Computed values

Crystal; Space group; System; experimental value; Theory; Remark; Result
platinum chromium oxide (PtCrO2); C2/m; -3% uniaxial strain along [001]; -; SevenNet-l3i5 (machine-learned potential); doubtful; "strain energy E_s 7.391 meV/atom; σ_uniaxial (tensile > 0) -6.295 GPa"
La2Ni8InGa; P-6m2; -; -; MACE-MPA-0 (machine-learned potential); -; B_0 121 GPa
B2 CoFe; Pm-3m; -; volume = 11.66 Å³/atom (diffraction); r2SCAN+rVV10; -; volume 11.3 Å^3/atom
GeSb2Se4; -; sheet; -; LDA; doubtful; E_vac − E_CBM 5.53 eV
N2 O1 Ti2; Cmc2_1; -; -; LDA; -; computed band-gap energy 2.08 eV
intermetallic FePd2Pt; Pmmm; -; -; PBEsol; -; "near-Fermi-level density of states (DOS, window half-width ≈ 0.2 eV) 0.974 states/eV per atom; mean Fermi speed 3.184 10⁵ m/s; near-E_F spin polarization -31.22 %; maximum site-projected spin moment 3.107 μB"
magnesium cadmium oxide (MgCd4O5); Cm; at 5 GPa; -; PET-OMAD-S+D3(BJ) (machine-learned potential); -; volume 14.3 Å^3/atom
O4 Si1 Zr1; P2_1; -; O4 Si1 Zr1 (phase not stated): formation enthalpy = -2033.4 kJ/mol (298 K); r2SCAN; doubtful: it includes the strain energy of another functional's geometry; formation energy per atom -3.26 eV/atom
intermetallic VCo2Pb; Fm-3m; -; -; PET-OMat-S (machine-learned potential); -; formation energy per atom 0.29 eV/atom
intermetallic BaMnPd2; P4/mmm; -; -; PBEsol; -; formation energy per atom -0.07 eV/atom
Hf1 O8 Si1 Sn2; Pmmm; -; -; SevenNet-0 (machine-learned potential); -; "Voigt–Reuss–Hill shear modulus 93.56 GPa; modulus of elasticity (Hill average) 244.4 GPa; ν_H 0.306; polycrystalline longitudinal elastic wave velocity v_l 6.974 km s⁻¹; transverse sound velocity v_t of the polycrystalline aggregate 3.688 km s⁻¹; θ_D from the mean sound velocity 543.6 K"
Ge1 Pb14 Sn1; P-4m2; -; -; PBEsol; -; formation energy per atom 0.30 eV/atom
titanium oxide (TiO2); Fd-3m; -2.4% biaxial strain in the (001) plane; -; Buckingham (force field); -; "strain energy E_s 2.703 meV/atom; average of the two in-plane principal stresses (tension taken as positive) -0.707 GPa"
intermetallic CoZn3; P4_2/mnm; -; -; SevenNet-l3i5 (machine-learned potential); -; lowest Γ-point phonon frequency excluding acoustic modes (imaginary reported as negative) 31.75 cm⁻¹
magnesium titanium oxide (MgTiO3); C2/m; +4.5% biaxial strain in the (001) plane, other dimensions held; unstrained MgTiO3 (R-3): highest zone-centre phonon = 714 cm⁻¹ (powder, 293 K, Raman spectroscopy); PBEsol; without LO-TO splitting; top zone-centre optical mode 766 cm⁻¹
scandium indium aluminum nitride (ScInAlN3); P2_1; -; -; LDA; -; volume 12.8 Å^3/atom
tantalum vanadium nitride (Ta5VN3); Cm; -; -; PBE; -; near-Fermi-level density of states (DOS, window half-width ≈ 0.2 eV) 0.417 states/eV per atom
tantalum oxide (Ta2O5); Pmmn; -; -; PBEsol; -; harmonic average of the effective mass of holes over crystal directions 2.141 m_e
C2 Hf1 O8 Sn1; I-4m2; at 1.5 GPa; -; PBEsol; -; harmonic average of the effective mass of holes over crystal directions 2.063 m_e
Pb2Sn4SSe5; Cm; -; -; r2SCAN; doubtful: the gap is so narrow that the bands may be inverted; average electron effective mass 0.19 m_e
fluorite-type NiSi2; -; -0.8% uniaxial strain along [001]; -; GFN1-xTB (tight binding); -; lowest Γ-point phonon frequency excluding acoustic modes (imaginary reported as negative) 173.2 cm⁻¹
intermetallic Ru2Co3Cu5; P-6m2; +2% biaxial strain in the (10-10) plane, other dimensions held; -; PET-OMat-S (machine-learned potential); -; "strain energy E_s 10.93 meV/atom; average of the two in-plane principal stresses (tension taken as positive) 6.871 GPa"
copper bromide (CuBr2); P4/mmm; -; -; PBE+D3(BJ); doubtful; near-Fermi-level density of states (DOS, window half-width ≈ 0.2 eV) 0.605 states/eV per atom
Ge3 N4; I-43d; -; -; PBEsol; doubtful: it includes the strain energy of another functional's geometry; relative energy vs. the P63/m polymorph 48.97 meV/atom
scandium gallium tungsten oxide (Sc3Ga3WO12); R3; -; -; PET-MAD-S 1.6+D3(BJ) (machine-learned potential); without LO-TO splitting; top zone-centre optical mode 892 cm⁻¹
Sn2SSe; Amm2; -3% biaxial strain in the (001) plane; -; rev-vdW-DF2; -; volume 24.3 Å^3/atom
Hg6 S3 Se2 Te1; P3m1; -; -; MACE-MPA-0 (machine-learned potential); -; volume 30.0 Å^3/atom
hafnium molybdenum nitride (HfMoN2); P-6m2; -; -; PBE; -; B_0 285 GPa
Rb2PdC2; P-3m1; -; smallest direct gap = 2.77 eV (powder, diffuse reflectance); HSE06@PBE; -; computed min. direct gap 2.515 eV
gallium aluminum arsenide (GaAlAs2); Cm; -; -; r2SCANh; -; computed band-gap energy 1.75 eV
GaTiTaO6; P42nm; at 2.5 GPa; -; PBE; -; harmonic average of the effective mass of holes over crystal directions 1.867 m_e
Mg1 O3 Si1; C2/m; +2.25% uniaxial strain along [010]; -; r2SCAN+D3(BJ)-ATM; -; lowest Γ-point phonon frequency excluding acoustic modes (imaginary reported as negative) 161.6 cm⁻¹